Computed values

r²SCAN predicts that LiTl2GaF6 (space group Fm-3m) has a calculated band gap of 4.73 eV.

r2SCAN+rVV10 predicts that AuPH2 (space group P4222) has a change of the mean refractive index with pressure of 249.93 10⁻³ per GPa, a largest stress-optic coefficient of 574.7 per TPa, a largest acousto-optic figure of merit for longitudinal sound of 7916.38 10⁻¹⁵ s³/kg and a largest Brillouin figure n⁷p²/ρv of 51043.1 10⁻⁹ m² s/kg.

r2SCAN+rVV10 gives boric acid (space group P-1) an energy of formation of -1.63 eV per atom. Experimentally, H3BO3 (sassolite, P-1) has a formation enthalpy of -1089 kJ/mol (298 K).

r²SCAN predicts that RbBr5 (space group P63/mmc) has an electronic permittivity of 6.40.

HSE06 predicts that NaBaAs (space group P-62m) has a calculated least direct gap of 1.36 eV.

an optimally tuned hybrid (PBE-based, with a spin-orbit correction) predicts that ThTeO5 (space group C2/c) has a calculated excess of the least direct gap over the band gap, by the optimally tuned hybrid of 0.26 eV.

time-dependent LDA gives calcite-type AlBO3 (space group R-3c) a main peak of electron energy loss by TDDFT of 27.7 eV.

HSE06 predicts that ScTeCl (space group Cmcm) has a calculated least direct gap of 1.45 eV.

DD-RSH-CAM with spin-orbit coupling predicts that cesium dichloroiodide (space group R-3m) has a calculated excess of the least direct gap over the band gap by DD-RSH-CAM of 0.25 eV.

r2SCAN+D4 gives SbF4 (space group Cm) a volume of 15.6 Å³ per atom. In experiments on SbF4 (P21/c), the volume is 15.59 Å³/atom (diffraction).

r²SCAN predicts that niobium arsenide (space group I41md) has a density of 7.92 g/cm³, an energy above competing phases of -107 meV/atom, a cohesive energy of 5.44 eV/atom and a states at Fermi level of 0.06 per eV per atom. As measured, it has a density of 7.93 g/cm³ (tetragonal).

HSE06 predicts that MgSb2Te4 (space group R-3m) has a calculated band gap of 0.94 eV.

r2SCAN+rVV10 predicts that Zr3Pd4As4 (space group P-43m) has a volume of 20.1 Å³ per atom.

HSE06 with spin-orbit coupling predicts that CsHgAs (space group P63/mmc) has an excess of the least direct gap over the band gap by HSE06 with spin-orbit coupling of 0.09 eV and a narrowing of HSE06's band gap by spin-orbit coupling of -0.19 eV.

r2SCAN+D4 gives Nb2OCl7 (space group P-1) a calculated band gap of 1.34 eV.

r2SCAN+rVV10 predicts that Mn2As (space group P4/nmm) (remark: the magnetic order is undecided) has a largest atomic moment of 3.94 μB, a magnetisation of 0.25 T, a size of the spin polarisation at Fermi level of 69 % and a lead of parallel spins over the best other order of -120 meV per magnetic atom. In experiments on it, the ordered moment is 3.7 μB (tetragonal, powder, for Mn, Mn(I) site, neutron diffraction).

the Bethe-Salpeter equation (on r2SCAN's bands) predicts that NaScIn2F6 (space group Fm-3m) has a binding energy of the lowest singlet exciton by the Bethe-Salpeter equation of 0.517 eV, a height of the first bright exciton above the lowest singlet of 78 meV, a total oscillator strength of the first bright exciton of 10.13 per nm³ and a best-polarised oscillator strength of the first bright exciton of 10.1 per nm³.

HSE06 gives Na4Mg5Se5Cl4 (space group Pmmn) a calculated band gap of 2.83 eV.

optB86b-vdW predicts that LaPtP (space group P63/mmc) has an energy of formation of -1.42 eV per atom.

r2SCAN+rVV10, from the optical spectrum predicts that Nb3Te (space group Pm-3n) has a plasma energy of the free electrons of 4.62 eV.

PBEsol, from the optical spectrum gives HfNb8C8 (space group P-31m) (wavelength: 633, thickness: 10) a plasma energy of the free electrons of 2.70 eV.

r2SCAN+rVV10 gives indium oxybromide (space group Pmmn) a calculated Kane energy of the transition across the least direct gap of 2.36 eV and a calculated height of the onset of absorption above the band gap of 0.27 eV.

r²SCAN gives PdGeSb (space group P213) a volume of 20.8 Å³ per atom.

HSE06 gives VFeP (space group F-43m) a calculated band gap of 1.41 eV.

r2SCAN+rVV10, from the optical spectrum gives Li2HgZn (space group F-43m) a plasma energy of the free electrons of 7.79 eV.

the Wannier-Mott model (on r2SCAN's masses and permittivity) gives K2TiS3 (space group Cmcm) a binding energy of the exciton by the Wannier-Mott model of 0.368 eV and a radius of the exciton by the Wannier-Mott model of 4.4 Å.

r²SCAN predicts that Hf2PdH2 (space group I4/mmm) has a density of 12.38 g/cm³, an energy above competing phases of 52 meV/atom and a states at Fermi level of 0.73 per eV per atom.

r²SCAN predicts that calcium metasilicate perovskite (space group I4/mcm) has a volume of 9.1 Å³ per atom. In the lab, CaSiO3 (P-1) shows a volume of 13.26 Å³/atom (diffraction).

r2SCAN+rVV10 predicts that BaGaGeH (space group P3m1) has a density of 5.57 g/cm³, an energy above competing phases of -38 meV/atom and a cohesive energy of 3.55 eV/atom.

r²SCAN predicts that Pt2B (space group P63/mmc) has a density of 17.36 g/cm³, an energy above competing phases of 91 meV/atom, a cohesive energy of 6.04 eV/atom and a states at Fermi level of 0.60 per eV per atom.

HSE06 gives TlLuTe2 (space group R-3m) a calculated band gap of 0.99 eV.

r2SCAN+rVV10, for the best-conducting or the mean polarisation predicts that MgZr2CF4 (space group R-3m) has an energy of the lowest plasmon for the best-conducting or the mean polarisation of 2.58 eV.